First-principles data

When W7Nb (space group P4/mmm) (16 GPa) is calculated with PBEsol, the volume is 15.1 Å³ per atom.
We ran PBEsol on Ta2Mn4GeSi (space group P4/mmm) (remark: doubtful) and found that its spin polarisation near the Fermi level is -22.84 %.
In experiments on BaRuO3 (R-3m), the volume is 13.78 Å³/atom (diffraction). When cubic perovskite barium ruthenate is calculated with LAK, the volume is 13.7 Å³ per atom.
When HgSn2S3 (space group I4/mmm) is calculated with r²SCAN+rVV10, the bulk modulus is 65 GPa.
When GaCu3 (space group Pm-3m) is calculated with r²SCAN, the density of states within about 0.2 eV of the Fermi level is 0.277 states/eV per atom, the mean Fermi velocity is 11.32 10⁵ m/s, the shear modulus (Hill average) is 48.02 GPa, the Young's modulus (Hill average) is 130.1 GPa, the elastic constant C11 is 176.6 GPa and the elastic constant C12 is 134.7 GPa.
When Pt2HfSe6 (space group C2/m) is calculated with r²SCAN+rVV10, the mean distance from the Hf site to its 6 nearest neighbours is 2.663 Å.
We ran LDA on Bi8SeS5Te6 (space group Pm) (remark: doubtful: it includes the strain energy of another functional's geometry) and found that its energy of formation is -0.32 eV per atom.
We ran LDA on RbKAgP (space group P21/m) (remark: doubtful: it includes the strain energy of another functional's geometry) and found that its energy of formation is -0.37 eV per atom.
We ran r²SCAN+D3(BJ) on NbP6O12 (space group R-3) ((0001)-plane biaxial strain: +1.2%) and found that its volume is 14.7 Å³ per atom.
When Cd4SSe3 (space group Pmm2) is calculated with HSE06, the density is 5.314 g/cm³, the mean distance to the nearest neighbour is 2.606 Å, the lattice constant a is 4.298 Å, the lattice constant b is 8.603 Å, the lattice constant c is 6.074 Å and the mean distance from the Cd site to its 4 nearest neighbours is 2.633 Å.
When BiAuTe (space group C2/c) is calculated with HSE06, the calculated smallest direct gap is 0.901 eV.
When VFeCoAg (space group Pmmm) is calculated with PBEsol (remark: doubtful), the net moment is 0.24 μB per atom.
When In2S2Te (space group Immm) is calculated with r²SCAN, the energy of formation is -0.52 eV per atom.
When ZnCu2GeS3Te (space group P1) is calculated with PBEsol (remark: doubtful: the gap is so narrow that the bands may be crossed or inverted), the calculated smallest direct gap is 0.074 eV.
We ran r²SCAN on wolframite-type ScTaO4 (space group P2/c) and found that its volume is 11.7 Å³ per atom.
We ran PBEsol on barium zinc tungstate (space group R-3m) and found that its energy of formation is -2.54 eV per atom.
We ran PET-OMAD-S (machine-learned potential) on Al7PAs2Sb4 (space group R3m) and found that its volume is 25.9 Å³ per atom.
We ran LDA on Ir2MnTa (space group P4/mmm) (spin spiral, turn angle 120°) and found that its largest spin moment on one atom is 1.736 μB.
When ZnCd2Sn3O6 (space group P4mm) (at 6 GPa) is calculated with PBE0, the calculated band gap is 1.84 eV.
When PdNb3O8 (space group Cm) (at the lattice parameters of Nb3NiO8) is calculated with PBEsol, the density of states within about 0.4 eV of the Fermi level is 0.253 states/eV per atom.
We ran PBEsol on Sn6Ru5Co (space group C2/m) ((001)-plane biaxial strain: -1.2%) and found that its density of states within about 0.4 eV of the Fermi level is 1.056 states/eV per atom, its spin polarisation near the Fermi level is -20.01 %, its largest spin moment on one atom is 1.167 μB, its energy relative to the unstrained cell is 2.535 meV/atom and its mean in-plane stress, positive in tension is -2.065 GPa.
When AlTi5ZrAs2 (space group Amm2) is calculated with HSE06, the density of states within about 0.2 eV of the Fermi level is 0.264 states/eV per atom.
When GaKSe2 (space group I-42d) is calculated with MS2 (remark: doubtful: it includes the strain energy of another functional's geometry), the energy of formation is -0.98 eV per atom.
When Mo3Te4 (space group R-3) is calculated with PBEsol, the elastic constant C44 is 32.61 GPa, the Poisson's ratio (Hill average) is 0.326, the longitudinal speed of sound in a polycrystal is 2.926 km/s, the transverse speed of sound in a polycrystal is 1.487 km/s and the elastic Debye temperature is 170.4 K.